Formula & Space group & Case & Functional & Remark & Theoretical band gap [eV] & measured \\
\hline
Ge8Bi2AsP3 & Pm & on the lattice of Sn8Bi2AsP3 & hybrid DFT (HSE06) & - & 0.00 & - \\
Sc2PBi & P63/mmc & - & hybrid DFT (HSE06) & - & 0.00 & - \\
Rb4OsO4 & C2/m & - & hybrid DFT (HSE06) & - & 1.96 & - \\
CuZnGaSe3 & P1 & Cm ordering, 71% unlike pairs & mBJ & - & 0.85 & - \\
C9H11NO3 & P1 & at 2 GPa & GW (G0W0 from r2SCAN) & - & 5.73 & - \\
Cd3ZnTe4 & P-43m & - & evGW@r2SCAN & - & 2.01 & - \\
Mg3Sc2O6 & R3m & constrained to the Mg3Ga2O6 lattice & hybrid DFT (HSE06) & - & 4.28 & - \\
NiGaSe2 & P-4m2 & at 1.5 GPa & PBEsol+DMFT & - & 0.47 & - \\
Na2Se5 & C2/m & strained +2.25% in shear between [001] and [010] & DFT (LDA) & - & 0.26 & - \\
Hf2CN & C2/m & - & DFT (LDA) & - & 0.00 & - \\
xenon & P63/mmc & at 6 GPa & HSE06+D3 & - & 7.70 & Xe (solid, Fm-3m) at ambient pressure: band gap 9.3 eV (55 K) \\
Ta5Nb4 & Fmmm & - & DFT (LDA) & - & 0.00 & - \\
NbWRu2Ni4Si10 & C2 & at 3 GPa & DFT (r2SCAN) & - & 0.00 & - \\
C2HgN2Te2 & Cmce & - & HSE06+D3(BJ) & - & 0.00 & - \\
Ag2HgSnSe4 & Pmn21 & +3% uniaxial strain along [010] & SOGGA & - & 0.00 & - \\
CeFeGe2 & Cmcm & - & hybrid DFT (HSE06) & - & 0.00 & - \\
HfZr4Ag & P4/mmm & - & WC & - & 0.00 & - \\
CdO & P3m1 & - & DFT (r2SCAN) & doubtful: the gap is so narrow that the bands may be crossed or inverted & 0.07 & CdO (rock-salt, Fm-3m): band gap 0.8 eV (298 K, indirect) \\
copper indium telluride & Pmn21 & (001) plane strained biaxially by -1.5% & DFT (LDA) & - & 0.00 & unstrained CuInTe2 (I-42d): band gap 1.06 eV \\
ordered Cd0.5Hg0.5BeSe2 & I-42m & - & DD-RSH-CAM & - & 2.17 & - \\
ordered HgS0.25Se0.75 & P3m1 & constrained to the Cd4SSe3 lattice & HSE03 & - & 0.00 & - \\
CuGaOSe & P3m1 & - & DFT (LDA) & - & 0.00 & - \\
Ge3AsO4F3 & R3 & - & hybrid DFT (HSE06) & - & 5.23 & - \\
AgBaOH & P4/nmm & - & DFT (LDA) & - & 0.00 & - \\